Simulation summary

SevenNet-l3i5 (machine-learned potential) predicts that ZrTiPt2Si2 (P-4m2, tetragonal) has a modulus of rigidity (Hill average) of 36.86 GPa, a VRH Young's modulus of 102.2 GPa, a stiffness matrix element C11 of 205.0 GPa, a stiffness matrix element C12 of 121.0 GPa, a stiffness matrix element C13 of 128.8 GPa and a stiffness matrix element C33 of 183.7 GPa.
PBEsol predicts that ZnIn3AsTe4 (P1) (P1 order with 44% unlike pairs) has a formation energy of -0.3 eV atom⁻¹.
PBEsol gives CaMnRuGe2 (I-4m2, tetragonal) (↑↑↓ spin order) a net magnetization of 0.2 μB per atom.
PBEsol gives Cr3AgSe8 (C2/m, monoclinic) (FM spin arrangement) an atomic volume of 22 Å³/atom.
r2SCAN predicts that YCo (Cmcm, orthorhombic) ([100] axis strained uniaxially by -3%) has a length of lattice vector a of 3.979 Å, a unit cell dimension b of 10.41 Å, a lattice parameter c of 3.846 Å, a mass density of 6.165 g/cm³, a mean NN distance of 2.538 Å and a min. Y–1NN distance of 2.852 Å. Measurements on YCo (Cmcm) find a = 4.106, b = 10.358, c = 3.906 Å (single-crystal and powder diffraction, on the paper's own axes).
HSE06 predicts that Cd5Pb2Se7 (R3m, rhombohedral) (remark: doubtful: it includes the strain energy of another functional's geometry) has a formation energy of -0.6 eV atom⁻¹.
PBEsol gives SmSF (P4/nmm, tetragonal) (under 8 GPa pressure) a net magnetization of 1.7 μB per atom.
PET-OMat-S (machine-learned potential) predicts that Mn2FeAl3 (P4/mmm, tetragonal) ((001) biaxial strain, ε = -2%) has an atomic volume of 13 Å³/atom.
PBEsol gives TaCr2Mo8 (C2/m) a density of states within about 0.4 eV of the Fermi energy of 0.666 states/eV per atom, a modulus of rigidity (Hill average) of 116.2 GPa, a VRH Young's modulus of 304.7 GPa, a Poisson's ratio (Hill) of 0.311, a longitudinal wave velocity of the polycrystalline aggregate of 6.289 km s⁻¹ and a polycrystalline transverse sound velocity of 3.293 km s⁻¹.
r2SCAN+rVV10 predicts that Pt5InAl4 (P4/mmm, tetragonal) (remark: doubtful: it includes the strain energy of another functional's geometry) has a formation energy of -0.9 eV atom⁻¹.
r2SCAN predicts that MnCo3Ga2 (P-3m1, trigonal) has an atomic volume of 12 Å³/atom.
r2SCAN gives NiPtAu2Ag4 (Pm) a min. Au–1NN distance of 2.735 Å and a longest Au bond length in the first coordination shell of 2.960 Å.
PET-MAD-S 1.6 (machine-learned potential) gives Sc2Pt6B (Fm-3m, cubic) a formation energy of -1.0 eV atom⁻¹.
PBEsol predicts that Ti3S (P6322, hexagonal) (remark: without LO-TO splitting) has a maximum zone-center phonon frequency (no LO-TO splitting) of 513 cm⁻¹.
optB86b-vdW predicts that Hf2MnAu9 (P4/mmm) has a density of states within about 0.4 eV of the Fermi energy of 0.851 states/eV per atom, a spin polarisation of the electronic states near the Fermi level of -18.89 % and a maximum local spin moment of 4.053 μ_B.
PBEsol predicts that FePd4Ni4 (C2/m, monoclinic) ((100) biaxial strain, ε = +2%) has a net magnetization of 0.8 μB per atom.
CHGNet 0.3.0 (machine-learned potential) gives NaCl-type ZnS (relaxed from the rocksalt structure) an energy difference ΔE with respect to the wurtzite phase of 296.9 meV atom⁻¹.
r2SCAN predicts that Sr2SnO4 (P42/ncm, tetragonal) has a hole effective mass mh* harmonically averaged over directions of 1.897 mₑ.
PET-MAD-S 1.6 (machine-learned potential) predicts that Li2Se2SbPS2 (Pm, monoclinic) has a lowest zone-centre optic mode frequency (negative when imaginary) of 16.67 cm⁻¹.
optB88-vdW predicts that Pt2AgAuGa4 (Pm, monoclinic) (+2% biaxial (010) strain at constant perpendicular cell length) has a density of states within about 0.2 eV of the Fermi energy of 0.278 states/eV per atom.
r2SCAN+D3(BJ) predicts that TaW3Se8 (Pmm2, orthorhombic) ((010) biaxial strain, ε = +1.6%) has an atomic volume of 21 Å³/atom.
HSE06 gives MnPtSe3S (Pm) (spins up-up-down) a calculated band-gap energy of 0.0 eV.
PET-MAD-S 1.6 (machine-learned potential) predicts that Ta2W3Mo2 (R-3m, rhombohedral) ((0001) biaxial strain, ε = -2%) has an energy relative to the unstrained structure of 14.18 meV atom⁻¹ and a mean in-plane stress (negative in compression) of -7.019 GPa.
rSCAN gives TlCu7O4 (C2/m, monoclinic) (remark: doubtful: it includes the strain energy of another functional's geometry) a formation energy of -0.5 eV atom⁻¹.
r2SCAN+D3(BJ) predicts that C16H11IO (P1) (at 1 GPa) has a length of lattice vector a of 3.855 Å, a unit cell dimension b of 7.026 Å, a lattice parameter c of 11.62 Å, a mass density of 1.990 g/cm³, a mean NN distance of 1.180 Å and a min. C–1NN distance of 1.077 Å.
rev-vdW-DF2 gives HfV2Se6 (C2/m, monoclinic) an atomic volume of 21 Å³/atom.
PBEsol predicts that MgZrPdHg (F-43m, cubic) has a mass density of 9.479 g/cm³, a mean NN distance of 2.886 Å, a length of lattice vector a of 6.665 Å and a mean distance d_avg of the 8 nearest atoms from the Hg site of 2.886 Å.
PBEsol gives LuNiSi (I41md, tetragonal) an atomic volume of 17 Å³/atom.
r2SCAN gives NbFeAs (P-62m, hexagonal) (remark: not the ground state; doubtful: it relaxed to a cell whose proportions differ from the given one's by over 8%) a stiffness matrix element C13 of 151.7 GPa, a stiffness matrix element C33 of 280.8 GPa, a stiffness matrix element C44 of 107.2 GPa, a maximum local spin moment of 2.343 μ_B, a Poisson's ratio (Hill) of 0.314 and a longitudinal wave velocity of the polycrystalline aggregate of 5.841 km s⁻¹.
r2SCAN gives Pt6PbAl (P4/mmm, tetragonal) an atomic volume of 16 Å³/atom.
PBEsol predicts that Ca2LaScCu2Se6 (Pm, monoclinic) has an atomic volume of 23 Å³/atom.
v2-sregTM gives BaMnAs (P4/nmm) a net magnetization of 0.6 μB per atom.